## Mn5Fe2Pd7 [P4/mmm, no. 123]
PET-OMat-S (machine-learned potential) results
remark: not the ground state; without LO-TO splitting
highest zone-center phonon: 225 cm-1

## alpha-germanium monoselenide [Pnma, no. 62], at a pressure of 2 GPa
rev-vdW-DF2 results
volume: 22.3 Å³/atom
measured: GeSe (Pnma) at ambient pressure: volume 22.91 Å³/atom (diffraction)

## TiNb [Pmmn, no. 59]
HISS+SOC results
density of states within about 0.2 eV of the Fermi level: 1.108 states/eV per atom

## Sr2LaWO6 [C2/m], -0.5% biaxial strain in the (001) plane
PBEsol results
volume: 14.7 Å³/atom

## CoAl4Ni2Cu [P4mm, no. 99]
PBEsol results
elastic constant C13: 138.3 GPa
elastic constant C33: 211.3 GPa
elastic constant C44: 126.0 GPa
largest spin moment on one atom: 0.479 μB
Poisson's ratio (Hill average): 0.295
longitudinal speed of sound in a polycrystal: 6.643 km/s

## Cd2Al3 [P-3m1, no. 164]
HSE06 results
formation energy: 0.33 eV/atom

## Zr2Ti2CrN5 [Cm, no. 8], collinear up-up-down state
r2SCAN results
volume: 10.4 Å³/atom

## TiFe6Ge6 [Immm]
MACE-MPA-0 (machine-learned potential) results
formation energy: -0.21 eV/atom

## Na2LaYSe4 [P2/m]
BLYP results
computed band gap: 2.09 eV

## ZrSnSe2S2 [P-4], +0.8% biaxial strain in the (110) plane
SevenNet-0 (machine-learned potential) results
volume: 33.2 Å³/atom

## Cs3NbO4 [Imm2, no. 44]
PET-MAD-S 1.6+D3(BJ) (machine-learned potential) results
volume: 25.2 Å³/atom

## InGaSb2 [P4/mmm, no. 123], +3% strain along [110], no Poisson relaxation
PET-OMat-S (machine-learned potential) results
energy relative to the unstrained cell: 6.985 meV/atom
uniaxial stress, positive in tension: 2.603 GPa

## Al3Ga4N4As3 [Imm2]
HSE06 results
computed band gap: 0.00 eV

## CdGa3 [Cmmm, no. 65], +2% [010] uniaxial strain
r²SCAN+D4 results
density of states within about 0.2 eV of the Fermi level: 0.336 states/eV per atom
mean Fermi velocity: 12.39 10⁵ m/s

## LiNi2 [Imma]
PBEsol results
volume: 10.5 Å³/atom

## Nb3MoRu2 [P4/mmm], -1.5% uniaxial strain along [001]
WC results
remark: doubtful: the k-mesh, or the interpolation on it, may be too coarse
density of states within about 0.2 eV of the Fermi level: 0.797 states/eV per atom

## In6AlP3As4 [R3m, no. 160]
r2SCAN results
density of states within about 0.4 eV of the Fermi level: 0.401 states/eV per atom

## Au2CuSn [R3m]
SevenNet-0 (machine-learned potential) results
remark: without LO-TO splitting
highest zone-center phonon: 171 cm-1

## zirconium orthogermanate (ZrGeO4) [P4/nbm, no. 125], (001)-plane biaxial strain: -1%
r2SCAN results
volume: 10.2 Å³/atom
measured: unstrained ZrGeO4 (I41/a): volume 10.41 Å³/atom (diffraction)

## Ta5AlC2 [P-6m2, no. 187]
r2SCAN results
density of states within about 0.2 eV of the Fermi level: 0.515 states/eV per atom

## RhZn7 [Fm-3m, no. 225], in the unit cell of RhPd7
PBEsol results
shear modulus (Hill average): 32.59 GPa
Young's modulus (Hill average): 87.31 GPa
elastic constant C11: 111.6 GPa
elastic constant C12: 80.20 GPa
elastic constant C44: 52.94 GPa
Poisson's ratio (Hill average): 0.340

## LiFeC2O6 [R-3, no. 148]
r2SCAN results
remark: not the ground state
formation energy: -1.69 eV/atom

## Mn2B [I4/mcm], -3% uniaxial strain along [100]
PET-OMAD-S (machine-learned potential) results
volume: 8.4 Å³/atom
measured: unstrained Mn2B (I4/mcm): volume 9.29 Å³/atom (diffraction)

## Sc2ZnGeO5 [P3m1, no. 156]
r²SCAN+rVV10 results
volume: 12.1 Å³/atom

## PdZrF6 [R-3, no. 148]
r²SCAN+rVV10 results
density of states within about 0.2 eV of the Fermi level: 1.061 states/eV per atom

## Ta4V3W [P4/mmm, no. 123]
PET-OMAD-S (machine-learned potential) results
volume: 15.7 Å³/atom

## Sc2Re2BC2 [P1, no. 1]
SevenNet-0 (machine-learned potential) results
shear modulus (Hill average): 44.61 GPa
Young's modulus (Hill average): 122.5 GPa
Poisson's ratio (Hill average): 0.373
longitudinal speed of sound in a polycrystal: 4.965 km/s
transverse speed of sound in a polycrystal: 2.231 km/s
elastic Debye temperature: 317.3 K

## Be2Zn3Se5 [R3m, no. 160]
mTASK results
hole mass (harmonic mean over directions): 0.430 m_e

## Ti4SnS7Se3 [P3m1, no. 156], in the unit cell of Hf4SnS7Se3
vdW-DF3-opt2 results
computed smallest direct gap: 0.177 eV

## CaFeOS [Cmc21, no. 36]
PBEsol results
volume: 16.7 Å³/atom
measured: CaFeOS (P63mc): volume 17.29 Å³/atom (293 K, diffraction)

## Sr2Ag2SeTeF2 [Cm, no. 8]
r2SCAN results
volume: 21.5 Å³/atom

## TaNb7 [I4/mmm, no. 139]
HSE06 results
computed band gap: 0.00 eV